According to DFT (PBEsol), orthorhombic Ga4 Hf1 Sb4 Sc1 Zr2 (space group Imm2) has an average volume per atom of 21.1 A^3/atom. At the DFT (r2SCAN) level, tetragonal Ag1 Hf1 Pd1 Si2 (space group I4̄m2) shows a computed band gap of 0.00 eV. According to PET-OMat-S (machine-learned potential), Hg4Mg3Se2Te5 (space group R3m) has a G_VRH of 12.60 GPa, a Hill-averaged Young's modulus of 33.83 GPa, an elastic modulus C11 of 58.04 GPa, an elastic modulus C12 of 26.88 GPa, an elastic modulus C13 of 23.01 GPa and an elastic modulus C33 of 59.32 GPa. At the DFT (LDA) level, trigonal C1 Ge1 Si6 (space group P3m1) shows an average volume per atom of 17.2 A^3/atom. According to DFT (r2SCAN), cubic Ag1 Mg1 Sb1 (space group F4̄3m) has an average DOS within approximately ±0.4 eV of the Fermi level of 0.117 states/eV per atom. At the DFT (PBEsol) level, hexagonal Hf1 Pd2 (space group P6/mmm) shows an enthalpy of formation of -0.53 eV atom⁻¹. At the hybrid DFT (HSE06) level, orthorhombic Hf1 Ta1 V1 (space group Imma) (remark: without LO-TO splitting) shows a maximum zone-center phonon frequency (no LO-TO splitting) of 217 cm-1. At the MACE-MPA-0 (machine-learned potential) level, orthorhombic Al1 Cu1 Ta1 (space group Imma) (remark: without LO-TO splitting) shows a maximum zone-center phonon frequency (no LO-TO splitting) of 438 cm-1. According to PET-MAD-S 1.6 (machine-learned potential), SrWO3 (space group Pm-3m) has an average volume per atom of 12.7 A^3/atom. According to hybrid DFT (HSE06), hexagonal Al5 C3 N1 (space group P6₃mc) has a computed direct gap Eg,dir of 2.450 eV. According to hybrid DFT (HSE06), trigonal Ca3 S1 Te2 (space group P3̄m1) has a computed band gap of 2.24 eV. At the hybrid DFT (HSE06) level, orthorhombic Al5 Ti2 W1 (space group Pmm2) shows a lowest zone-center optical phonon frequency (negative if imaginary) of 149.8 cm-1. According to DFT (r2SCAN), FeInAl2 (space group I4/mmm) has a computed band gap of 0.00 eV. At the N12 level, Fr2NaGaCl6 (space group Fm-3m) shows a ⟨ε∞⟩ of 2.927, a directionally averaged long-wavelength refractive index of 1.711 and a birefringence n∥ − n⊥ relative to the optic axis of 0.000. According to GW (G0W0 from HSE06), orthorhombic Ge1 Si3 (space group Cmcm) (-1.5% isotropic strain within the (001) plane) has a computed band gap of 0.95 eV. At the DFT (r2SCAN) level, cubic Al1 Sc2 Tl1 (space group Fm3̄m) shows a D_calc of 6.267 g/cc, a mean nearest-neighbour distance of 3.024 Å, a unit-cell edge length a of 6.983 Å and an average Tl-site bond length (8 nearest neighbors) of 3.024 Å. At the rVV10 level, hexagonal As1 La2 Pd2 Sn1 (space group P6̄m2) (under an applied pressure of 2 GPa) shows an average DOS within approximately ±0.2 eV of the Fermi level of 0.534 states/eV per atom. According to DFT (r2SCAN), tetragonal Ca1 Ir1 Sn1 (space group P4/nmm) (under an applied pressure of 6 GPa) has an average volume per atom of 21.6 A^3/atom. At the DFT (r2SCAN) level, monoclinic Al1 In3 Sb4 (space group Pm) shows an average volume per atom of 33.6 A^3/atom. At the WC level, Mg3CdTe2S2 (space group Cmm2) shows an orientationally averaged effective hole mass (harmonic average) of 0.475 m_0. According to DFT (r2SCAN), monoclinic Rh10 Sc1 Zr1 (space group C2/m) (uniaxial [100] strain of -2.25%) has a d_max from Zr to its first coordination shell of 2.825 Å and a mean transverse strain ε_trans of 0.825 %. At the DFT (PBEsol) level, Sr2AsCl (space group R-3m) (+1% biaxial strain in the (0001) plane) shows a total (electronic + ionic) dielectric constant of 15.2. At the BEEF-vdW level, ScGa3Se4Te2 (space group C2) shows an average volume per atom of 27.0 A^3/atom. At the DFT (PBEsol) level, hcp Ir (space group P63/mmc) shows an average DOS within approximately ±0.4 eV of the Fermi level of 1.190 states/eV per atom, a G_VRH of 160.2 GPa, a Hill-averaged Young's modulus of 422.4 GPa, an elastic modulus C11 of 662.7 GPa, an elastic modulus C12 of 230.6 GPa and an elastic modulus C13 of 260.7 GPa. Measurements on Ir (Fm-3m) find a Young's modulus of 524 GPa (annealed). Measurements on Ir (fcc, Fm-3m) find a shear modulus of 210 GPa (298 K, annealed). According to DFT (r2SCAN), orthorhombic Al3 As4 In1 (space group Pmm2) (cell parameters taken from InAl₃P₄) (remark: without LO-TO splitting) has a maximum zone-center phonon frequency (no LO-TO splitting) of 423 cm-1. According to DFT (r2SCAN), rhombohedral Ir4 P4 Se3 Te1 (space group R3) has an average volume per atom of 17.1 A^3/atom. According to DFT (r2SCAN), D022 VNi₃ (space group I4/mmm) (+1.6% strain along the [001] axis, no transverse cell relaxation) has a lowest zone-center optical phonon frequency (negative if imaginary) of 204.4 cm-1. According to hybrid DFT (HSE06), tetragonal Pb3 S1 Se1 Te1 (space group I4mm) has a unit-cell edge length a of 4.406 Å, a cell parameter along the c axis of 19.07 Å, a D_calc of 7.717 g/cc, a mean nearest-neighbour distance of 2.923 Å and an average nearest-neighbor distance around Pb (CN = 6) of 3.147 Å. According to optB88-vdW, monoclinic Br4 I2 Rb2 Se1 (space group C2/m) has a computed band gap of 0.95 eV. At the MACE-MPA-0 (machine-learned potential) level, hexagonal Ni2 Ta1 (space group P6/mmm) shows an average volume per atom of 13.1 A^3/atom. In the lab, Ni2 Ta1 (I4/mmm) shows a volume of 13.23 Å³/atom (diffraction). According to B3LYP, orthorhombic Al1 Ga2 In1 Sb4 (space group Amm2) (under biaxial strain of -3% in the (100) plane, other dimensions fixed) has a computed band gap of 1.23 eV. At the r2SCAN-L level, VMoN2 (space group P312) shows an average DOS within approximately ±0.4 eV of the Fermi level of 0.493 states/eV per atom.